Calculated properties

* Ca2CuSi in Amm2: LDA+SOC DOS near E$_F$ (about ±0.2 eV) 0.531 states/eV per atom, ⟨v$_F$⟩ 3.813 10⁵ m/s
* GaSe in Pnnm: r2SCAN (remark: doubtful: two programs disagree under PBEsol) a 5.896 Å, cell parameter along the b axis 9.300 Å
* Rb2NaTcO4 in I-4: MACE-MPA-0 (machine-learned potential) bulk modulus B 33 GPa
* rhombohedral Ga$_3$AlAs$_3$P in R3m, no. 160: HISS+SOC calculated E$_g$ 1.9 eV
* orthorhombic Co$_2$N (dicobalt nitride) in Pnnm, no. 58: HSE06 calculated E$_g$ 0.0 eV
* cubic Y$_3$InN in Pm$\bar{3}$m, no. 221: LDA DOS near E$_F$ (about ±0.4 eV) 0.368 states/eV per atom
* cubic MgZrRhIn in F$\bar{4}$3m, no. 216: LDA lowest zone-center optical phonon frequency (negative if imaginary) 83.88 1/cm
* ScGa4AlP6 in P3m1: PBEsol (remark: without LO-TO splitting) highest Γ-point phonon frequency 445 1/cm
* orthorhombic Y$_2$SSe$_2$ in Immm, no. 71: r2SCAN shear sound speed (polycrystalline) 2.522 km s⁻¹, Θ$_D$ (elastic) 275.3 K
* trigonal La$_2$Ag$_2$SiAl in P3m1, no. 156: r2SCAN ρλ along the c-axis 74.16 10⁻¹⁶ Ω m²
* cubic NiGe (nickel monogermanide) in P2$_1$3, no. 198: PBEsol (remark: doubtful: the average over energy may be far from the value at the Fermi level itself, and can even change the other way) DOS near E$_F$ (about ±0.2 eV) 0.426 states/eV per atom
* chalcopyrite beryllium silicon nitride in I$\bar{4}$2d, no. 122: PBEsol Voigt–Reuss–Hill shear modulus 175.0 GPa, Young's modulus (Voigt–Reuss–Hill average) 418.9 GPa, C11 366.9 GPa, C12 150.4 GPa, C13 159.9 GPa
* orthorhombic Ni$_2$CuAl in Pmmm, no. 47: PBEsol ΔE$_f$ -0.4 eV per atom; vs experiment: Ni2CuAl (alloy, Pm-3m): formation enthalpy = -155.6 kJ/mol (high-temperature direct reaction calorimetry)
* monoclinic Nb$_2$Ti$_2$CN in Pm, no. 6: HSE06 (remark: doubtful: it includes the strain energy of another functional's geometry) ΔE$_f$ -1.0 eV per atom
* hexagonal Ti$_2$CuC in P6$_3$/mmc, no. 194: r2SCAN+SOC average volume per atom 13 Å³/atom
* hexagonal Nb$_2$MoAlC$_2$ in P6$_3$mc, no. 186: N12 DOS near E$_F$ (about ±0.4 eV) 0.406 states/eV per atom
* orthorhombic Sr$_2$Ni$_2$Si$_5$Ge in Amm2, no. 38: r2SCAN theoretical density 4.843 g/cm³, average distance from each atom to its closest neighbor 2.491 Å, a 5.924 Å, cell parameter along the b axis 5.933 Å, c 9.865 Å, mean interatomic distance between silicon and its 4 nearest neighbouring atoms 2.469 Å
* 1T-platinum disulphide: HSE06+D3 calculated E$_g$ 1.3 eV; vs experiment: band gap = 0.7 eV (powder, quoted from Hulliger)
* trigonal InGa$_5$As$_6$ in P31m, no. 157, +3% uniaxial strain along [11-20]: GFN1-xTB (tight binding) E$_{strain}$ 5.226 meV per atom, uniaxial stress σ (positive in tension) 2.330 GPa
* tetragonal Cd$_4$SbAsBr$_2$ in I$\bar{4}$, no. 82: PBEsol average volume per atom 32 Å³/atom
* trigonal ZrSnS$_4$ in P3m1, no. 156, 1 + 1 superlattice: PET-OMat-S+D3(BJ) (machine-learned potential) lattice thermal conductivity at 300 K, averaged over x, y and z 8.974 W/(m K), phonon thermal conductivity perpendicular to the c-axis at 300 K 12.70 W/(m K), c-axis lattice thermal conductivity at 300 K 1.530 W/(m K), average κ$_L$ at 300 K (isotopically pure) 9.173 W/(m K)
* monoclinic Na$_2$InScSeS$_3$ in Pm, no. 6: PBEsol average volume per atom 21 Å³/atom
* orthorhombic Ti$_5$Al in Cmmm, no. 65: WC (remark: doubtful: it includes the strain energy of another functional's geometry) ΔE$_f$ -0.2 eV per atom
* orthorhombic ZrNbAl$_6$ in Cmmm, no. 65: LAK average volume per atom 17 Å³/atom